BaPtNiAl₅ in Imm2 was studied in PBEsol+DMFT, where its maximum dynamically screened moment of a d shell in the paramagnetic state equals 0.021 μ_B, its largest instantaneous d-shell magnetic moment equals 0.939 μ_B and its quasi-particle mass in units of the bare band mass equals 1.026.
C₂₄H₁₆S₂ in P2₁/c was studied in r2SCAN+D3(BJ) (remark: doubtful: the cell isn't fully relaxed), where its calculated direct gap E_g,dir equals 2.007 eV.
Within PBEsol+DMFT, D019 Ni₃Sn is found to have a maximum dynamically screened moment of a d shell in the paramagnetic state of 0.087 μ_B, a largest instantaneous d-shell magnetic moment of 0.985 μ_B and a quasi-particle mass in units of the bare band mass of 1.517.
Y2Si2Se7 in C2/m was studied in mBJ, where its average electron effective mass equals 0.36 mₑ.
A 2D sheet of plutonium triiodide (PuI₃) was studied in DFT-PBEsol (remark: without LO-TO splitting), where its highest-frequency Γ mode without LO–TO splitting equals 135 1/cm.
Within DFT-r2SCAN, lanthanum yttrium oxide (LaYO₃) in Imma (ε_biax = +1% in the (100) plane) is found to have an average electron effective mass of 0.79 mₑ.
TlRuCrO₆ in P3̄1m was studied in DFT-PBEsol (remark: doubtful), where its ΔH_f equals -1.2 eV/atom.
GeP₂O₆F₂ in P3̄ was studied in DFT-r2SCAN, where its average electron effective mass equals 0.76 mₑ.
Within DFT-r2SCAN, NiCo₅Ge₃ in P6₃/mcm (at 6 gigapascals) (remark: doubtful) is found to have a mean atomic volume of 11 A^3/atom.
Within r2SCAN+rVV10, Ti₃Al₃CN₅ in P3m1 is found to have an electronic DOS in a window of about ±0.4 eV centered on the Fermi energy of 0.189 states/eV per atom.
Within MACE-MPA-0 (machine-learned potential), Sc₃WHf₃N₈ in R3̄m is found to have a lowest q = 0 optical phonon frequency ν_opt (minus sign if imaginary) of 81.62 1/cm.
Within DFT-PBEsol, NpSi in P21/m (+1.5% biaxial strain in the (100) plane) is found to have a lattice strain Δd/d_0 of the (100) planes of -0.968 %.
Ni₄Cu₃Zn in I4/mmm was studied in WC (remark: doubtful: the average over energy may be far from the value at the Fermi level itself, and can even change the other way), where its electronic DOS in a window of about ±0.2 eV centered on the Fermi energy equals 1.268 states/eV per atom.
Within AM05, face-centered cubic aluminum (at 5 gigapascals) is found to have a calculated electronic band gap of 0.0 eV. Measurements on Al (Fm-3m) at ambient pressure find a band gap of 0 eV (a metal, no gap).
Within MACE-MPA-0 (machine-learned potential), HfTi₅Fe₄Cu₂ in I4/mmm is found to have a bulk modulus of 145 GPa.
Within DFT-PBEsol, FePt₂B in Pnma is found to have a ΔH_f of -0.2 eV/atom.
platinum disulfide (PtS₂) in Pnnm was studied in PET-OMat-S (machine-learned potential), where its mean atomic volume equals 18 A^3/atom. In experiments on PtS2 (P-3m1), the volume is 18.26 Å³/atom (diffraction).
Within DFT-r2SCAN, trimanganese silicide (Mn₃Si) in Pm3̄m (at the lattice parameters of Mn₃Ge) is found to have an elastic tensor component C12 of 66.30 GPa, an elastic tensor component C44 of 102.9 GPa, a highest spin moment of any atom of 3.191 μ_B, a Voigt-Reuss-Hill Poisson ratio ν_VRH of 0.193, a speed of sound (longitudinal, polycrystalline) of 5.828 km s⁻¹ and a v_t (polycrystal) of 3.594 km s⁻¹. Experimentally, unstrained Mn3Si (DO3, Fm-3m) has an ordered moment of 1.7 μB (for Mn, B site, neutron diffraction).
IrCu₂Al₄ in Cmmm (at 6 gigapascals) was studied in r2SCAN+SOC, where its electronic DOS in a window of about ±0.2 eV centered on the Fermi energy equals 0.221 states/eV per atom.
YNiAu₄ in F4̄3m was studied in r2SCAN-L, where its ΔH_f equals -0.2 eV/atom.
Within MS0, Ca₂NiN₂ in C2/m is found to have an electronic DOS in a window of about ±0.2 eV centered on the Fermi energy of 0.145 states/eV per atom.
Ba₃PtPd₈ in R3̄m was studied in DFT-PBEsol, where its bulk modulus equals 108 GPa.
Y₂TiIrSi₂ in P4̄m2 was studied in OFR2, where its ΔH_f equals -0.9 eV/atom.
Within SevenNet-0 (machine-learned potential), CaLu₃Se₄ in Cmmm (at the lattice parameters of CaLa₃Se₄) is found to have a bulk modulus of 27 GPa.